First-principles data

PBEsol gives Ni4TiGeO8 in No. 216 (remark: not the ground state; doubtful) a computed band gap of 0.51 eV. Experimentally, unstrained Na4SnO4 (P-1) has a volume of 15.05 Å³/atom (293 K, diffraction). PBE predicts that Na4SnO4 in No. 2 (+1% uniaxial strain along [001]) has a V/N of 15.6 A^3/atom. PBE gives In3GaN4 in No. 156 (+0.8% uniaxial strain along [0001]) an average transverse strain of -0.205 %. Experiment gives CdTe (F-43m) a Debye temperature of 160 K (calorimetric, limit T to 0 K). PET-MAD-S 1.6 (machine-learned potential) predicts that CdTe in No. 194 has a Debye temperature derived from elastic moduli of 90.72 K. PBE predicts that In4P3Sb in No. 38 (+1.2% uniaxial strain along [010]) has a V/N of 29.0 A^3/atom. revPBE gives B2 HfRu in Pm-3m a c44 of 78.95 GPa, a Hill-averaged Poisson ratio of 0.286, a longitudinal wave velocity of the polycrystalline aggregate of 4.929 km/s, a polycrystalline transverse sound velocity of 2.699 km/s and a Debye temperature derived from elastic moduli of 345.8 K. SevenNet-0 (machine-learned potential) gives MnCu3 in Cmmm (-0.75% uniaxial strain along [010]) (remark: not the ground state) a strain energy Es of 0.040 meV/atom and a uniaxial normal stress (compression negative) of -0.123 GPa. PBEsol gives a free-standing 2D crystal of TiSeTe (remark: doubtful: the gap is so narrow that the bands may be crossed or inverted) a computed minimum vertical band gap of 0.531 eV. MACE-MPA-0+D3(BJ) (machine-learned potential) predicts that Al2TeSe in No. 160 has a lowest Γ-point phonon frequency excluding acoustic modes (imaginary reported as negative) of 59.19 1/cm. vdW-DF-C09 predicts that HfV2O6 in C222 (-1% biaxial strain in the (100) plane) has a computed band gap of 0.00 eV. PBEsol predicts that SrSn2Si2 in No. 164 has a lowest Γ-point phonon frequency excluding acoustic modes (imaginary reported as negative) of 83.11 1/cm. PBEsol predicts that Zn6S5Se in No. 115 has a GH of 33.58 GPa, an isotropic Young's modulus in the Voigt–Reuss–Hill (VRH) scheme of 87.87 GPa, a c11 of 130.5 GPa, a c12 of 36.38 GPa and a c13 of 62.60 GPa.